TiMnO3-II ((0001) in-plane biaxial strain of -3%) was studied in DFT-PBE (remark: doubtful), where its harmonic mean of the directional hole effective masses equals 4.567 m0.
BiScAl2O6 (space group R3) was studied in DFT-PBE, where its harmonic mean of the directional hole effective masses equals 1.497 m0.
SiPBr (space group Ima2) was studied in PBE+D3(BJ), where its cell length a equals 5.746 Å, its length of lattice vector b equals 4.905 Å, its lattice parameter c equals 11.21 Å, its crystallographic density Dx equals 2.921 g/cm3, its average nearest-neighbour interatomic distance equals 2.265 Å and its shortest center-to-vertex distance in the P coordination polyhedron equals 2.155 Å.
AlGaNP (space group P3m1) was studied in PET-OMat-S (machine-learned potential), where its heat of formation equals -0.41 eV atom⁻¹.
GaInAsSb (space group Pmm2) (pressure: 6 GPa) was studied in DFT (LDA), where its atomic volume equals 25.7 Å³ per atom.
PtNbSe2Te2 (space group P2/m) (pressure: 2 GPa) was studied in PBE+D3(BJ), where its atomic volume equals 23.0 Å³ per atom.
Within DFT (LDA), GeSiN2O (space group Cm) (remark: doubtful) is found to have a harmonic mean of the directional hole effective masses of 2.748 m0.
InNiCo2 (space group I4/mmm) was studied in SevenNet-0 (machine-learned potential), where its heat of formation equals 0.13 eV atom⁻¹.
Within DFT (LDA), HgCd2S2Se (space group P3m1) (remark: without LO-TO splitting) is found to have a highest Γ-point phonon frequency of 294 1/cm.
Within PET-OMAD-S (machine-learned potential), GeSi3 (space group P-6m2) ((11-20) in-plane biaxial strain of +0.75%) is found to have a frequency of the lowest Γ-point optical mode (negative values denote imaginary frequencies) of 61.43 1/cm.
PtCo2TiSi4 (space group Pm) was studied in PET-OMat-S (machine-learned potential), where its heat of formation equals -0.49 eV atom⁻¹.
Ga3B3N5As (space group P3m1) was studied in rev-vdW-DF2, where its atomic volume equals 10.1 Å³ per atom.
Within PET-OMat-S (machine-learned potential), NbAs (space group P-6m2) is found to have a heat of formation of -0.66 eV atom⁻¹.
cubic ZnS ([001]–[110] shear strain: +1.2%) was studied in GW (G₀W₀@PBE), where its calculated electronic band gap equals 3.34 eV. In the lab, unstrained ZnS (sphalerite, F-43m) shows a band gap of 3.6 eV (at Γ).
ZrSnTe4 (space group P2/m) (+2% uniaxial strain along [001]) was studied in DFT (LDA), where its electronic DOS in a window of about ±0.2 eV centered on the Fermi energy equals 0.485 states/eV per atom.
Within DFT-PBEsol, Nb2TaK3O9 (space group P4mm) ([110]–[001] shear strain: +1.5%) (remark: doubtful: the cells may differ in a second way, such as a distortion that only some of them made, so their differences needn't come from the stated change) is found to have an average nearest-neighbour interatomic distance of 2.089 Å, a shortest center-to-vertex distance in the O coordination polyhedron of 1.898 Å and a maximum distance from O to its first-shell neighbors of 2.132 Å.
CsGeCl3 (space group Pm-3m) (lattice fixed to that of CsGeBr3) was studied in AM05, where its bulk modulus B equals 14 GPa.
Within DFT-PBEsol, Ta2LaLuO8 (space group P2) (remark: doubtful) is found to have a harmonic mean of the directional hole effective masses of 2.342 m0.
Within DFT-PBEsol, VTl3Se4 (space group I-43m) is found to have a cell length a of 7.648 Å, a crystallographic density Dx of 7.274 g/cm3, an average nearest-neighbour interatomic distance of 2.593 Å, a shortest center-to-vertex distance in the Se coordination polyhedron of 2.274 Å and a maximum distance from Se to its first-shell neighbors of 2.274 Å.
NbVC2 (space group P-6m2) (pressure: 15 GPa) was studied in DFT-PBE, where its electronic DOS in a window of about ±0.2 eV centered on the Fermi energy equals 0.759 states/eV per atom, its average band velocity magnitude at EF equals 3.001 10⁵ m/s, its spin polarisation near the Fermi level equals 2.08 % and its largest single-site spin moment (m_max) equals 0.444 Bohr magnetons.
SnTiS4 (space group I-4) was studied in DFT-PBEsol, where its atomic volume equals 25.2 Å³ per atom.
Within vdW-DF-cx, ZrMo2O8 (space group P-3m1) (-1.5% biaxial strain in the (0001) plane) is found to have a calculated smallest valence-to-conduction band gap at the same k-point of 3.204 eV.
Al3NiRu2 (space group Pmmm) (uniaxially strained by +2.25% along [100], zero transverse strain) was studied in DFT-PBE, where its electronic DOS in a window of about ±0.4 eV centered on the Fermi energy equals 0.374 states/eV per atom, its E(ε) − E(0) equals 6.224 meV atom⁻¹ and its uniaxial normal stress (compression negative) equals 6.533 GPa.
Within DFT (LDA), Ru6GeAs (space group R-3m) is found to have an atomic volume of 13.6 Å³ per atom.
InGaS2 (space group P-6m2) was studied in rSCAN (remark: doubtful: it includes the strain energy of another functional's geometry), where its heat of formation equals -0.73 eV atom⁻¹.
MnFePdNi5 (space group P4/mmm) was studied in DFT-PBE (remark: doubtful: it includes the strain energy of another functional's geometry), where its heat of formation equals -0.12 eV atom⁻¹.
ScAlO3 (space group P3m1) was studied in DFT-PBE, where its calculated smallest valence-to-conduction band gap at the same k-point equals 3.568 eV.
Within DFT-HSE06, a two-dimensional (2D) nanosheet of ZrPtSe4 is found to have a calculated smallest valence-to-conduction band gap at the same k-point of 1.113 eV.
Within DFT-PBE, CdZnTe2 (space group P-4m2) is found to have a calculated smallest valence-to-conduction band gap at the same k-point of 0.714 eV.
A two-dimensional (2D) nanosheet of SnZnO2 was studied in DFT-PBE, where its calculated electronic band gap equals 2.00 eV.
A two-dimensional (2D) nanosheet of GeGa2Te4 was studied in DFT-PBEsol (remark: doubtful), where its E_vac − EF equals 5.08 eV.
monoclinic InGaO3 (space group C2/m) (+1.5% biaxial strain in the (010) plane) was studied in DFT-PBEsol, where its atomic volume equals 12.6 Å³ per atom. In experiments on unstrained InGaO3 (P63/mmc), the volume is 11.42 Å³/atom (diffraction).